DFT results

According to PBE+D3(BJ), cubic rubidium selenide has a calculated minimum direct energy gap of 2.307 eV.
At the DFT (PBE) level, NiAs-type magnesium selenide in P63/mmc, no. 194 shows a calculated minimum direct energy gap of 2.189 eV. Experiment gives MgSe (zinc blende, F-43m) a band gap of 4.05 eV (300 K).
At the GW (G0W0@PBEsol) level, Al4PAs2Sb in R3m (+1% uniaxial strain along [0001]) shows a calculated minimum direct energy gap of 1.609 eV.
At the mBJ level, In2PAs in Pca21 (remark: doubtful: the gap is so narrow that the bands may be crossed or inverted) shows a calculated minimum direct energy gap of 0.166 eV.
According to HSE03, Sc2LuF9 in Cmmm, no. 65 has a calculated minimum direct energy gap of 8.623 eV.
According to HSE06@PBE, a 2D sheet of MoSeTe (uniaxial strain ε_yy = +1.2%, y in-plane and ⊥ shortest lattice vector) has a calculated minimum direct energy gap of 1.554 eV.
According to HSE06@PBE, rutile zinc fluoride in P42/mnm, no. 136 has a calculated minimum direct energy gap of 5.997 eV. Experiment gives ZnF2 (P42/mnm) a band gap of 7.0 eV.
At the RPBE level, Sn5Si7 in Cm, no. 8 shows a calculated minimum direct energy gap of 0.385 eV.
At the DFT (PBEsol) level, lanthanum disilicate in Cmc21, no. 36 (in the unit cell of La2Ti2O7) shows a calculated minimum direct energy gap of 3.725 eV.
At the HSE06@PBE level, cadmium chloride in Pnnm, no. 58 (in the unit cell of CaCl2) shows a calculated minimum direct energy gap of 3.543 eV. When unstrained CdCl2 (R-3m) is measured, the band gap is 6.4 eV (single crystal, near-normal-incidence reflectance).
At the HSE06@PBE level, ZnCdGeO4 in Pmc21, no. 26 (P = 4 GPa) shows a calculated minimum direct energy gap of 2.523 eV.
According to DFT (r2SCAN), MgNaP in P63mc, no. 186 ((0001) in-plane biaxial strain of +2.25%, no out-of-plane cell relaxation) has a calculated minimum direct energy gap of 1.443 eV.
According to r2SCAN+rVV10, Sn3HfS8 in P2/m, no. 10 has a calculated minimum direct energy gap of 1.089 eV.
At the HSEsol level, Zr2HfGeO8 in Amm2, no. 38 shows a calculated minimum direct energy gap of 4.234 eV.
At the DFT (r2SCAN) level, Y2MgO4 in I4/mmm, no. 139 shows a calculated minimum direct energy gap of 3.657 eV.
At the DFT (PBE) level, spinel cobalt(II,III) oxide ([001], [110] shear strain component = +5.4%) shows a calculated minimum direct energy gap of 0.245 eV.